{"formula": "CdCN2", "sg": "I-42d, #122", "xc": "optB88-vdW", "volume per atom [Å3/atom]": 17, "lab value": "CdCN2 (R-3m): volume 13.10 Å³/atom (diffraction)"}
{"formula": "BaIrBr6", "sg": "R-3m, #166", "xc": "SevenNet-0 (machine-learned potential)", "remark": "doubtful: it relaxed to a cell whose proportions differ from the given one's by over 8%", "volume per atom [Å3/atom]": 33}